First-principles data

| Crystal | Space group | System | experiment | Theory | Remark | Result |
|---|---|---|---|---|---|---|
| SrSnSe$_2$ | Cm, monoclinic | - | - | hybrid DFT (HSE06) | - | atomic volume 29.9 Å^3/atom |
| MoRu3Al2 | P4/mmm | (110) surface, 4.2 Å film | - | hybrid DFT (HSE06) | - | DOS near E$_F$ (about ±0.2 eV) 0.618 states/eV per atom |
| YNpSb$_2$ | P4/mmm, tetragonal | - | - | DFT (r2SCAN) | - | DOS near E$_F$ (about ±0.2 eV) 0.180 states/eV per atom; Fermi-surface average of v$_F$ 4.077 10⁵ m/s; spin polarization P close to the Fermi level 48.20 %; largest local spin magnetic moment μ$_{spin}$ 3.882 μB |
| ZrTiPt$_2$Si$_2$(010) surface | Pmc2$_1$, orthorhombic | 14.9 Å thick | - | LDA (VWN) | doubtful: it includes the strain energy of another functional's geometry | surface energy σ 2.64 J/m² |
| Zr$_{10}$MnSb$_5$ | C2, monoclinic | neutral Vac$_{\mathrm{Sb}}$ (next to 10 Zr), 32-atom supercell, elemental reference states | - | hybrid DFT (HSE06) | doubtful: it includes the strain energy of another functional's geometry | defect formation energy 4.75 eV |
| NaCaLaF$_6$ | P3, trigonal | - | - | WC | - | calculated width of the largest electronic gap close to E$_F$ 6.905 eV; calculated E$_{LUMO}$ − E$_{HOMO}$ 6.905 eV |
| thortveitite-type In$_2$Ge$_2$O$_7$ | C2/m, monoclinic | W$_{\mathrm{In}}$, 1 of 6 replaced | - | r2SCAN+rVV10 | doubtful: differences from other cells or methods may come from unequal k-meshes, smearings or other settings | largest local spin magnetic moment μ$_{spin}$ 1.523 μB |
| MnVCrWO$_8$ | Cmm2, orthorhombic | - | - | DFT (r2SCAN) | - | net magnetization 0.67 μ_B/atom |
| YFeGe | I4/mmm | (100) surface, 8.0 Å film | - | hybrid DFT (HSE06) | - | DOS near E$_F$ (about ±0.2 eV) 0.366 states/eV per atom; spin polarization P close to the Fermi level 2.88 %; largest local spin magnetic moment μ$_{spin}$ 2.844 μB |
| MgCoAs(110) surface | Pnma, orthorhombic | 8.4 Å thick | - | DFT (r2SCAN) | doubtful | work function 3.91 eV |
| Li$_3$SmBi$_2$(10$\bar{1}$0) surface | P$\bar{3}$m1, trigonal | 8.1 Å thick | - | DFT (PBEsol) | - | DOS near E$_F$ (about ±0.2 eV) 1.844 states/eV per atom; spin polarization P close to the Fermi level 80.40 %; largest local spin magnetic moment μ$_{spin}$ 5.612 μB |
| Heusler TiCo$_2$Al | - | - | ordered moment = 0.35 μB (for Co) | DFT-LDA | - | DOS near E$_F$ (about ±0.4 eV) 0.748 states/eV per atom; spin polarization P close to the Fermi level 15.41 %; largest local spin magnetic moment μ$_{spin}$ 0.361 μB |
| Zr$_3$Te$_2$ | I4/mmm, tetragonal | Se$_{\mathrm{Te}}$, 1 of 10 replaced | - | PET-OMat-S (machine-learned potential) | doubtful: it includes the strain energy of another functional's geometry | substitution energy -0.73 eV |
| SrPt$_2$In$_2$ | C2/m, monoclinic | - | - | BEEF-vdW | - | calculated band-gap energy 0.00 eV |
| RhBiSe(001) surface | P2$_1$3, cubic | 9.4 Å thick | - | DFT (PBEsol) | - | surface energy σ 0.90 J/m² |
| beta-TeO$_3$ | - | Rh$_{\mathrm{Te}}$, 1 of 8 replaced | - | PET-OMat-S (machine-learned potential) | - | substitution energy 2.80 eV |
| Nb$_3$GaC | Cmcm, orthorhombic | - | - | PET-OMat-S (machine-learned potential) | - | formation energy -0.51 eV/atom |
| SrNiSi | P4/nmm, tetragonal | neutral Ni$_{\mathrm{i}}$, 24-atom supercell | - | DFT (r2SCAN) | - | maximum host-atom displacement 0.049 Å |
| rock-salt YS | - | Cl$_{\mathrm{S}}$, 1 of 16 replaced | - | PET-OMat-S (machine-learned potential) | - | substitution energy 1.39 eV |
| AuIn$_4$Sb | R$\bar{3}$m, rhombohedral | - | - | PET-MAD-S 1.6 (machine-learned potential) | - | C44 6.73 GPa; Hill-averaged Poisson ratio 0.409; polycrystalline longitudinal sound velocity 2.786 km/s; v$_t$ (polycrystal) 1.095 km/s; elastic Debye temperature θ$_D$ 123.2 K |
| BaGeAs | - | (11-20) film, about 9 Å thick, with Sb for the outermost As | - | LDA+SOC | - | work function 3.47 eV |
| Ba$_2$Ag$_4$SbAs$_3$ | P$\bar{4}$m2, tetragonal | neutral Vac$_{\mathrm{Ag}}$ (site 3 of 3), 30-atom supercell | - | r2SCAN+D3(BJ)-ATM | - | DOS near E$_F$ (about ±0.4 eV) 0.376 states/eV per atom |
| Ti$_3$AlC | Pm$\bar{3}$m, cubic | Mg$_{\mathrm{Al}}$, 1 of 8 replaced | - | DFT (r2SCAN) | - | a 4.176 Å; ⟨d⟩ from the doped site to its 12 NNs 3.009 Å; volume change per atom 0.652 % |
| Ti$_3$Zn$_2$Ga | C2/m, monoclinic | Si$_{\mathrm{Ga}}$, 1 of 6 replaced | - | DFT (PBEsol) | - | substitution energy -0.40 eV |